DFT results

HSE06+D3(BJ) predicts that an aluminum atom occupying a gallium lattice site (Al_Ga) (site 2 of 4) in 4H-gallium(II) selenide (on 1 of 24 sublattice sites) has a computed maximum bandgap in the neighbourhood of the Fermi energy of 1.913 eV and a computed energy separation between the highest filled and lowest empty states of 1.913 eV. Measurements on GaSe (P63mc) find a band gap of 2.3 eV (film, 3 layers, 77 K, scanning tunnelling spectroscopy).

HSE06 predicts that Br substituting for S (site 1 of 3) in AgCu2PS4 [Pmn21] (1 in 16) has a computed maximum bandgap in the neighbourhood of the Fermi energy of 1.041 eV, a computed energy separation between the highest filled and lowest empty states of 0.847 eV, a total magnetic moment per cell of 1 μ_B and a largest single-site spin moment (m_max) of 0.218 μ_B.

HSE06 predicts that a neutral vacant gallium site (Va_Ga) (site 3 of 6) in Ga₆P₃As₂Sb [Pmm2, no. 25] (24-atom simulation cell) (remark: doubtful: the moment doesn't fit the electron count, so bands are partly filled on this k-mesh) has a computed maximum bandgap in the neighbourhood of the Fermi energy of 0.659 eV, a computed energy separation between the highest filled and lowest empty states of 0.000 eV, a total magnetic moment per cell of 0.750 μ_B and a largest single-site spin moment (m_max) of 0.130 μ_B.

HSE06 predicts that a neutral vacant indium site (Va_In) in InGeI₃ [Cmcm, no. 63] (30-atom simulation cell) has a computed maximum bandgap in the neighbourhood of the Fermi energy of 2.062 eV and a computed energy separation between the highest filled and lowest empty states of 0.000 eV.

HSE06 predicts that neutral antimony on the arsenic site (Sb_As) (site 5 of 5) in ordered In₀.₇₅Ga₀.₂₅As₀.₆₂₅Sb₀.₃₇₅ [Cm, no. 8] (32-atom simulation cell) has a computed maximum bandgap in the neighbourhood of the Fermi energy of 0.299 eV and a computed energy separation between the highest filled and lowest empty states of 0.299 eV.

HSE06 gives a silicon atom occupying an aluminum lattice site (Si_Al) (site 1 of 5) in ScAl₅N₆ [P3m1, no. 156] (on 1 of 20 sublattice sites) a computed maximum bandgap in the neighbourhood of the Fermi energy of 2.797 eV, a computed energy separation between the highest filled and lowest empty states of 0.901 eV, a total magnetic moment per cell of 1 μ_B and a largest single-site spin moment (m_max) of 0.087 μ_B.

DD-r²SCANH gives neutral interstitial xenon (Xeᵢ) in BaPbOsO₆ [P312, no. 149] (27-atom simulation cell) a computed maximum bandgap in the neighbourhood of the Fermi energy of 1.018 eV and a computed energy separation between the highest filled and lowest empty states of 0.817 eV.

r²SCAN+rVV10 gives PbCd₃S₄ [Pm, no. 6] a computed maximum bandgap in the neighbourhood of the Fermi energy of 1.187 eV and a computed energy separation between the highest filled and lowest empty states of 1.187 eV.

HSE06 gives an iron atom occupying a cobalt lattice site (Fe_Co) (7-fold site) in Ta₄Co₅Sb₅ [I4̄, no. 82] (on 1 of 10 sublattice sites) a computed maximum bandgap in the neighbourhood of the Fermi energy of 1.099 eV, a computed energy separation between the highest filled and lowest empty states of 1.099 eV, a total magnetic moment per cell of 1 μ_B and a largest single-site spin moment (m_max) of 1.836 μ_B.

MGGAC gives a rhodium atom occupying a germanium lattice site (Rh_Ge) in chalcopyrite magnesium germanium diphosphide (on 1 of 8 sublattice sites) a computed maximum bandgap in the neighbourhood of the Fermi energy of 0.676 eV and a computed energy separation between the highest filled and lowest empty states of 0.000 eV. As measured, undoped MgGeP2 (sphalerite, F-43m) has a band gap of 2.0 eV.

r²SCAN-L gives an antimony atom occupying a platinum lattice site (Sb_Pt) in PtTeCl₂ [P2₁/m, no. 11] (on 1 of 8 sublattice sites) a computed maximum bandgap in the neighbourhood of the Fermi energy of 0.484 eV and a computed energy separation between the highest filled and lowest empty states of 0.346 eV.

HSE06 gives a bromine atom occupying an iodine lattice site (Br_I) (2-fold site) in Cs₂CaI₄ [I4/mmm, no. 139] (on 1 of 20 sublattice sites) a computed maximum bandgap in the neighbourhood of the Fermi energy of 4.797 eV and a computed energy separation between the highest filled and lowest empty states of 4.797 eV.